When Ge2SnN4 [Pm] is calculated with PET-OMAD-S (machine-learned potential), the volume is 13.5 Å³ per atom.

We ran SevenNet-l3i5 (machine-learned potential) on zinc-blende TlBi and found that its volume is 44.3 Å³ per atom.

We ran r²SCAN on 2H-Si0.5Ge0.5 and found that its volume is 21.3 Å³ per atom.

We ran PET-OMat-S+D3(BJ) (machine-learned potential) on ordered Sc0.5Al0.5N [C2] and found that its volume is 9.8 Å³ per atom.

When alpha-quartz germania [P3221] is calculated with optB88-vdW, the volume is 13.6 Å³ per atom. As measured, it has a volume of 13.54 Å³/atom (298 K, diffraction).

We ran SevenNet-l3i5 (machine-learned potential) on rock-salt vanadium carbide [Fm-3m] and found that its volume is 9.0 Å³ per atom. Experimentally, VC (Fm-3m) has a volume of 9.14 Å³/atom (diffraction).

When chalcopyrite CdGeAs2 [I-42d] is calculated with GGA-PBEsol, the volume is 25.0 Å³ per atom.

When ordered W0.5Mo0.5O3 [Pmn21] is calculated with rev-vdW-DF2, the volume is 12.7 Å³ per atom.

When Li2Zn2AsP [P-4m2] is calculated with RPBE, the volume is 17.4 Å³ per atom.

We ran SevenNet-0 (machine-learned potential) on VPtNi [Imm2] and found that its volume is 13.1 Å³ per atom.

When chalcopyrite copper indium diselenide [I-42d] is calculated with r²SCAN, the volume is 24.6 Å³ per atom. When CuInSe2 (I-42d) is measured, the volume is 24.30 Å³/atom (293 K, diffraction).

When rock-salt RbH [Fm-3m] is calculated with GGA-PBEsol, the volume is 26.0 Å³ per atom. Measurements on it find a volume of 27.35 Å³/atom (298 K, diffraction).

When Mn3VIn2B4 [Cm] is calculated with GGA-PBEsol, the volume is 10.5 Å³ per atom.

When Ca2TiGeN4 [I-4] is calculated with GGA-PBEsol, the volume is 13.7 Å³ per atom.

We ran GGA-PBEsol on Sr2ZrSnO6 [P4/mmm] and found that its volume is 13.8 Å³ per atom.

When delta-Ni2Al3 is calculated with MEAM (force field), the volume is 14.0 Å³ per atom.